Compound; Symmetry; Case; Functional; Result; expt.
MnIrSn; No. 216; -; DFT (r2SCAN); bulk modulus 132 GPa; -
CuZrNS; No. 166; -; HSEsol; formation energy -1.3 eV per atom; -
Ti₄Ge₃; No. 220; -; DFT-PBEsol; magnetic moment 0.0 μB per atom; -
scandium sesquisulfide; No. 8; -; r2SCAN+rVV10; bulk modulus 68 GPa; -
Li7CuAl8O16; R-3m; -; hybrid DFT (HSE06); computed band gap 4.8 eV; -
copper chromate; No. 63; -; r2SCAN+U+rVV10; "density 4.31 g/cm³; energy above competing phases -23 meV/atom"; -
ordered Sb₂Te₀.₅Se₂.₅; No. 12; -; evGW0 from r2SCAN; least direct gap by evGW0 0.39 eV; -
YCu4Au; F-43m; -; DFT (r2SCAN); magnetic moment 0.0 μB per atom; -
Ru₃Ir; No. 166; -; DFT (r2SCAN); "density 15.04 g/cm³; energy above competing phases 44 meV/atom; cohesive energy 6.52 eV/atom; states at Fermi level 0.79 per eV per atom"; -
Ag3PO4; P-43n; neutral O vacancy; DFT (r2SCAN); change of the net moment by a vacancy 0.00 μB; -
Mg₅Be₁₁Ga₂Te₁₈; No. 1; -; HSEsol; volume 26 Å³ per atom; -
RhBi₃(100); No. 204; -; r2SCAN+rVV10; work function 4.4 eV; -
silver thioarsenite; No. 198; -; DFT (r2SCAN); "density 4.90 g/cm³; cohesive energy 3.05 eV/atom"; Ag3AsS3 (proustite, R3c): density = 5.57 g/cm³ (298 K)
TaW; No. 227; -; DFT (r2SCAN); bulk modulus 259 GPa; -
CoRu₂Pt₂Al₄; No. 139; -; DFT (r2SCAN); "density 10.53 g/cm³; energy above competing phases 168 meV/atom; cohesive energy 5.51 eV/atom; states at Fermi level 0.40 per eV per atom"; -
KTl₃Bi₂O₂(BO₃)₂; No. 1; -; DFT (r2SCAN); magnetic moment 0.0 μB per atom; -
lanthanum pentanickel(112̄0); No. 191; -; DFT (LDA); work function 4.1 eV; LaNi5 (phase not stated): work function = 3.47 eV (1200 to 1450 K, thermionic, at maximum emission current, thermionic emission)
CsTaW₃O₁₂; No. 198; -; DFT-PBEsol; magnetic moment 0.0 μB per atom; -
PbLu₄Bi₇Te₁₈; No. 164; -; r2SCAN+rVV10; magnetic moment 0.0 μB per atom; -
Na₁₂B₃N₇; No. 1; -; DFT (r2SCAN); formation energy -0.4 eV per atom; -
Bi₃SbS₆; No. 8; -; the RPA on parting layers (on PBEsol's orbitals, with r2SCAN+rVV10's spacing and relaxation); exfoliation energy by the RPA 19.5 meV/Å²; -
Ca₂YN₂; No. 166; -; r2SCAN+rVV10; magnetic moment 0.0 μB per atom; -
Bi₂Te₂S; No. 165; -; hybrid DFT (HSE06); computed band gap 1.0 eV; Bi2Te2S (R-3m): band gap = 0.22 eV (polycrystal, from the Seebeck coefficient against temperature)
Cu₁₆Zn₈InSn₇Te₇Se₂₄Cl; No. 8; -; HSEsol; formation energy -0.5 eV per atom; -
iron orthogermanate; No. 227; -; r2SCAN+U; "mean linear thermal expansion at 300 K in the full quasi-harmonic approximation by r2SCAN+U 6.7 10⁻⁶/K; share of the positive part of the expansion at 300 K that modes with a negative Grüneisen parameter cancel, by r2SCAN+U 1 %"; -
YPt₆O₈; No. 200; -; DFT (r2SCAN); magnetic moment 0.0 μB per atom; -
Sr₃Ag₂As₃; No. 71; -; DFT (r2SCAN); formation energy -1.0 eV per atom; -
Li₃AlVS₄; No. 11; -; r2SCAN+rVV10; "density 2.41 g/cm³; energy above competing phases 134 meV/atom; cohesive energy 4.19 eV/atom"; -
LiCd₂GaO₄; No. 7; -; DFT (r2SCAN); magnetic moment 0.0 μB per atom; -
Ba₄Ti₂Nb₄O₁₃; No. 42; -; DFT (r2SCAN); "density 6.32 g/cm³; energy above competing phases 42 meV/atom; cohesive energy 6.49 eV/atom; states at Fermi level 0.11 per eV per atom"; -
Ru₃Zn(100); No. 57; -; learned potential, on a structure that it relaxed and DFT didn't; adsorption energy of CO by a learned potential, on a structure that it relaxed and DFT didn't -1.00 eV; -
Sr₂Cu₂ZnO₂Te₂; No. 139; -; DFT (r2SCAN); volume 19 Å³ per atom; -